First-principles data

| Compound | Space group | Case | Theory | Remark | Result | experiment |
|---|---|---|---|---|---|---|
| Mg$_2$Ir$_2$Ga$_3$ | C2/m | - | LDA | - | average DOS within approximately ±0.2 eV of the Fermi level 0.371 states/eV per atom | - |
| SiSn | P3m1 | - | HSE06 | - | density 4.505 g/cc; mean nearest-neighbour (NN) spacing 2.536 Å; lattice parameter along the a axis 4.242 Å; c-axis length 13.89 Å; avg. NN distance at the Sn site (4 neighbors) 2.631 Å | - |
| Hg$_3$MgSe$_2$Te$_2$ | R3m | - | BEEF-vdW | - | heat of formation -0.31 eV atom⁻¹ | - |
| HfNi6Ge6 | P6/mmm | - | LDA | - | average DOS within approximately ±0.4 eV of the Fermi level 0.585 states/eV per atom | - |
| OsSe$_2$Br$_{12}$ | C2/m | - | r2SCAN+rVV10 | - | mean atomic volume 30.5 A^3/atom | - |
| AlAgMo2O8 | P-3m1 | - | HSE06 | - | mean atomic volume 14.5 A^3/atom | - |
| Ta$_6$ZnAu | P4/mmm | - | r²SCAN | - | average DOS within approximately ±0.4 eV of the Fermi level 0.764 states/eV per atom | - |
| Sc$_4$TiAsTe$_2$ | P2/m | - | r²SCAN | not the ground state | average DOS within approximately ±0.2 eV of the Fermi level 0.553 states/eV per atom; spin polarization near the Fermi level -10.41 %; Hill shear modulus 23.80 GPa; Hill-averaged Young's modulus 62.92 GPa; largest single-site spin moment (m$_{max}$) 1.854 μ_B; polycrystalline Poisson's ratio ν (Hill average) 0.322 | - |
| ZrNbVN$_3$ | Imm2 | -0.8% biaxial strain parallel to (001) | PBEsol | - | mean atomic volume 10.3 A^3/atom | - |
| Cs$_2$InCl$_5$ | P4/mmm | uniaxial strain ∥ [100]: -0.5% | r²SCAN | doubtful | directional harmonic mean hole mass ⟨1/m$_h$*⟩⁻¹ 1.754 m₀ | - |
| CdGeTeO6 | P312 | - | PBEsol | - | mean atomic volume 12.0 A^3/atom | - |
| ZrPtS$_4$ | P2/m | +2% biaxial strain parallel to (100) | rev-vdW-DF2 | - | directional harmonic mean hole mass ⟨1/m$_h$*⟩⁻¹ 0.597 m₀; strain energy E$_s$ 6.555 meV atom⁻¹; average of the two in-plane principal stresses (tension taken as positive) 2.610 GPa | - |
| TiMnSe$_4$ | C2/m | - | rVV10 | - | average DOS within approximately ±0.2 eV of the Fermi level 0.402 states/eV per atom; spin polarization near the Fermi level -8.06 %; Hill shear modulus 18.33 GPa; Hill-averaged Young's modulus 46.65 GPa; largest single-site spin moment (m$_{max}$) 2.859 μ_B; polycrystalline Poisson's ratio ν (Hill average) 0.273 | - |
| NaMnO$_2$ | P2/c | uniaxial strain ∥ [001]: +1.5% | HSE06 | - | largest single-site spin moment (m$_{max}$) 3.717 μ_B | unstrained NaMnO2 (C2/m): ordered moment 2.92 μB (for Mn) |
| alpha-cristobalite SiO2 | P41212 | +1.5% shear strain between [001] and [110] | HSE06 | - | mean nearest-neighbour (NN) spacing 1.608 Å; minimum first-shell distance around Si 1.607 Å; longest Si–neighbour distance in the first coordination sphere 1.611 Å | - |
| HfZrTi2S4Se4 | C2/m | at 4 GPa | HSE06+D3(BJ) | doubtful: the k-points may have missed a band edge, or a crossing of bands | computed direct gap E$_g$,dir 0.205 eV | - |
| NbAuIn | P63/mmc | - | PBEsol | - | mean atomic volume 18.3 A^3/atom | - |
| V7Cu | I4/mmm | - | PBEsol | - | mean atomic volume 12.8 A^3/atom | - |
| Sn$_3$HfO$_8$ | C222 | - | BLYP | doubtful | directional harmonic mean hole mass ⟨1/m$_h$*⟩⁻¹ 2.963 m₀ | - |
| CdSn$_3$S$_4$ | R$\bar{3}$m | in the unit cell of CdSn$_3$Se$_4$ | HSE06 | - | computed electronic band gap 0.61 eV | - |
| La2Ru2Al2C | C2/m | - | PET-OMat-S (machine-learned potential) | - | bulk modulus B 81 GPa | - |
| FeIr$_2$Ga$_3$ | P4/mmm | - | HSE06 | - | heat of formation -0.27 eV atom⁻¹ | - |
| Hf2Si | I4/mcm | +1.5% uniaxial strain along [100] | PBEsol | - | average DOS within approximately ±0.2 eV of the Fermi level 0.412 states/eV per atom; strain energy E$_s$ 2.775 meV atom⁻¹; σ$_{uniaxial}$ (tensile > 0) 3.283 GPa | - |
| C$_4$H$_{12}$F$_4$O$_2$Te$_2$Sn$_2$ | P$\bar{1}$ | - | SevenNet-0+D3(BJ) (machine-learned potential) | - | bulk modulus B 13 GPa | - |
| IrPd2AgO6 | R3 | on the lattice of IrNi2AgO6 | r2SCAN+rVV10 | - | average DOS within approximately ±0.2 eV of the Fermi level 0.488 states/eV per atom | - |
| scheelite-type ZrGeO$_4$ | - | - | GLLB-SC | - | electron effective mass 0.90 m₀ | - |
| HfTiW2Si4 | Pmmm | - | RPA@r2SCAN | - | heat of formation -0.10 eV atom⁻¹ | - |
| ScSi | Pnma | - | HSE06 | - | average DOS within approximately ±0.2 eV of the Fermi level 0.384 states/eV per atom; Hill shear modulus 84.48 GPa; Hill-averaged Young's modulus 201.7 GPa; polycrystalline Poisson's ratio ν (Hill average) 0.193; longitudinal sound velocity v$_l$ (polycrystalline) 8.111 km/s; S-wave velocity of the polycrystalline material 5.000 km/s | - |
| CoPtAg2Al4 | P4mm | - | r²SCAN | - | minimum optical phonon frequency ω$_{min}$ at the Γ point (imaginary modes negative) 51.01 cm⁻¹ | - |
| Cd$_6$S$_2$SeTe$_3$ | P3m1 | -1.6% biaxial strain parallel to (10$\bar{1}$0) | SOGGA11 | - | strain energy E$_s$ 4.169 meV atom⁻¹; average of the two in-plane principal stresses (tension taken as positive) -0.979 GPa | - |
| ZrCoCu$_4$ | F$\bar{4}$3m | - | PBEsol | - | heat of formation -0.07 eV atom⁻¹ | - |
| Lu$_4$Sb$_2$BiAs | R3m | ordered R3m structure with 20% unlike-atom pairs | r²SCAN | - | average DOS within approximately ±0.4 eV of the Fermi level 0.135 states/eV per atom; energy measured from that of the R$\bar{3}$m ordering with an unlike-pair fraction of 40% 0.068 meV atom⁻¹ | - |